Simulation summary

According to r2SCAN meta-GGA, Tl6GeO4(AsO4) (P3, trigonal) has a crystallographic density Dx of 7.52 g cm⁻³, an E_hull (compound itself excluded from the hull) of 54 meV per atom, a cohesive energy per atom of 3.76 eV per atom and a DOS at the Fermi level of 0.30 per eV per atom. According to r2SCAN+U, Th3As4 (I-43d, cubic) has an average volume per atom of 25.2 Å³/atom. According to r2SCAN meta-GGA, Sr4MnFeN4 (Cm, monoclinic) has an E_form of -0.77 eV per atom. At the DFT (PBE) level, ScFeCo2 (R-3m) shows a total magnetic moment per atom of 1.10 μB/atom. According to r2SCAN+rVV10, Zr4P3 (R-3m, rhombohedral) has an E_form of -1.30 eV per atom. According to HSE06 hybrid DFT, RaIBr (P-62m, hexagonal) has a calculated VBM–CBM gap of 4.58 eV. According to r2SCANh, ordered Rb0.5Na0.5MgH3 (P4/mmm, tetragonal) has a calculated smallest direct band-gap energy Eg,dir of 4.54 eV, a crystallographic density Dx of 2.17 g cm⁻³ and an E_hull (compound itself excluded from the hull) of 21 meV per atom. At the r2SCAN meta-GGA level, SrZn2 (P4/nmm) shows an average volume per atom of 24.7 Å³/atom. In experiments on SrZn2 (Imma), the volume is 24.28 Å³/atom (diffraction). At the r2SCAN meta-GGA level, ScNbNi2Sn2 (R3m) shows a crystallographic density Dx of 7.48 g cm⁻³ and a cohesive energy per atom of 4.96 eV per atom. According to r2SCAN+rVV10, PbO (P-1, triclinic) has a calculated VBM–CBM gap of 2.10 eV. In experiments on PbO (phase not stated), the band gap is 2.76 eV. According to r2SCAN meta-GGA, KCaCo4As4 (P4/mmm, tetragonal) has a crystallographic density Dx of 5.71 g cm⁻³, a cohesive energy per atom of 3.79 eV per atom and a DOS at the Fermi level of 0.61 per eV per atom. According to r2SCAN+rVV10, K2NiPt2S4 (Fmmm) has a crystallographic density Dx of 5.39 g cm⁻³, an E_hull (compound itself excluded from the hull) of 27 meV per atom and a cohesive energy per atom of 4.31 eV per atom. At the DFT (PBE) level, CuV2O6 (P-1, triclinic) shows a largest atomic magnetic moment of 0.57 Bohr magnetons, a net magnetization of 0.00 T and a magnetic energy difference ΔE = E_other − EFM (lowest-energy other order) of -1 meV per magnetic atom. Experimentally, it has an ordered moment of 0.72 μB (triclinic, for Cu, 0 K, powder neutron diffraction with NMR extrapolation). At the DFT (PBE) level, LiMn2Ge (Cmcm) shows an E_form of -0.06 eV per atom. At the r2SCAN meta-GGA level, IrIn4 (I4/mmm, tetragonal) shows an E_form of -0.14 eV per atom. According to DFT (PBE), ZrTiBi (I4/mmm, tetragonal) has a crystallographic density Dx of 8.76 g cm⁻³, an E_hull (compound itself excluded from the hull) of -15 meV per atom, a cohesive energy per atom of 4.95 eV per atom and a DOS at the Fermi level of 0.64 per eV per atom.